Computed values

1. CuCd(OH)4 in P21: HSE calculated smallest direct band-gap energy E<sub>g</sub>,dir 3.72 eV
2. KLi<sub>2</sub>P in R-3m: HSE calculated smallest direct band-gap energy E<sub>g</sub>,dir 1.32 eV
3. LiAlS2 in Pmc21: HSE calculated smallest direct band-gap energy E<sub>g</sub>,dir 4.42 eV
4. SrSc<sub>2</sub>ThO<sub>6</sub> in P4/mmm: r²SCAN calculated smallest direct band-gap energy E<sub>g</sub>,dir 3.81 eV
5. BaY<sub>2</sub>NiO<sub>5</sub> in Immm: r2SCAN+U calculated smallest direct band-gap energy E<sub>g</sub>,dir 3.14 eV; vs observed: band gap 2.3 eV (photoemission and inverse photoemission)
6. K<sub>4</sub>BaF<sub>6</sub> in C2/m: HSE calculated smallest direct band-gap energy E<sub>g</sub>,dir 7.88 eV, volumetric mass density 2.79 g/cm³, decomposition energy ΔE<sub>d</sub> (compound minus competing phases) 63 meV/atom
7. K2BaFeS4 in C2: r²SCAN calculated smallest direct band-gap energy E<sub>g</sub>,dir 0.52 eV
8. germanium disulfide (GeS<sub>2</sub>) in I-42d: HSE calculated smallest direct band-gap energy E<sub>g</sub>,dir 3.85 eV